Simulation summary

Formula & Symmetry & System & Method & Theoretical band gap E$_g$ [eV] & measured \\
\hline
KSrHfTaN$_4$ & P4/nmm & - & DFT-HSE06 & 1.73 & - \\
YGe6Te2 & R-3m & - & DFT-r2SCAN & 0.00 & - \\
CuAu$_7$(SeO$_3$)$_8$ & P1 & - & DFT-HSE06 & 1.22 & - \\
NaLi$_4$Mg$_4$Zn$_6$Al$_5$Te$_{20}$ & I$\bar{4}$ & - & DD-r2SCANH with spin-orbit coupling & 2.98 & - \\
strontium aluminum niobate (Sr$_2$AlNbO$_6$) & Fm$\bar{3}$m & - & DFT-HSE06 & 4.61 & - \\
HfSiPO2N3 & P21/c & - & DFT-r2SCAN & 3.45 & - \\
intermetallic MgCuBi & F$\bar{4}$3m & - & HSE06+D3 & 0.00 & - \\
iron aluminum telluride FeAl$_2$Te$_4$ & R$\bar{3}$m & - & r2SCAN+rVV10 & 0.39 & - \\
Zn15PdTe15 & Pmm2 & - & DFT-HSE06 & 1.34 & - \\
Sr5Ta6O20 & P21 & - & DFT-HSE06 & 4.08 & - \\
Bi$_2$TeS$_2$ & Pnma & - & DFT-HSE06 & 1.37 & - \\
magnesium tantalate (MgTa$_2$O$_6$) & Pbcn & - & DFT-HSE06 & 4.76 & MgTa2O6 (P42/mnm): band gap = 4.28 eV (absorption edge in optical transmission) \\
silver(I) iodide (AgI) & I4/mmm & - & HSE06+D3 & 1.34 & AgI (wurtzite, P63mc): band gap = 2.8 eV (300 K) \\
HfZr$_2$GeO$_8$ & I$\bar{4}$2m & - & DFT-HSE06 & 5.78 & - \\
Ba11Ca6MgB12N24 & Cm & - & r2SCAN+rVV10 & 2.62 & - \\
cesium lanthanum ruthenium arsenide CsLaRu$_4$As$_4$ & P4/mmm & - & DFT-PBEsol & 0.00 & - \\
GeS2 & Ibam & - & HSE06+D3 & 2.93 & GeS2 (amorphous): optical gap = 3.07 eV (298 K, Tauc gap) \\
Ag3Hg2Zn2 & I4/mmm & - & DFT-r2SCAN & 0.00 & - \\
bismuth niobium oxide BiNb$_5$O$_{15}$ & P$\bar{1}$ & - & DFT-HSE06 & 2.39 & - \\
MgIn$_{10}$Se$_{10}$S$_6$ & Cm & - & DD-r2SCANH with spin-orbit coupling & 1.06 & - \\
Lu$_7$RhGe$_4$O$_{20}$ & P1 & - & DFT-HSE06 & 3.67 & - \\
(NH4)3CsSn4F12 & R3 & - & DFT-r2SCAN & 4.09 & - \\
Sr$_3$Zn$_4$As$_2$O$_4$ & I4/mmm & - & DFT-HSE06 & 1.15 & - \\
zirconium molybdenum cobalt silicide ZrMoCo$_2$Si$_2$ & Pmn2$_1$ & - & DFT-HSE06 & 0.00 & - \\
La$_2$OTe$_2$ & P2$_1$/c & - & DFT-r2SCAN & 1.86 & - \\
Sb8O9 & C2 & no spin & r2SCAN+rVV10 & 1.61 & - \\
KVO$_3$·H$_2$O & Pnma & - & DFT-r2SCAN & 3.41 & - \\
intermetallic Sc$_2$Os & Fd$\bar{3}$m & - & DFT-r2SCAN & 0.00 & - \\
Gd2HfO5 & Pnma & - & DFT-r2SCAN & 4.34 & - \\
Be$_2$SiS$_2$Br$_4$ & Fdd2 & - & DFT-r2SCAN & 4.13 & - \\
Ni4Ge3Si & P21/m & - & r2SCAN+rVV10 & 0.00 & - \\
Al2TeO6 & Pbcn & - & DD-r2SCANH with spin-orbit coupling & 5.96 & - \\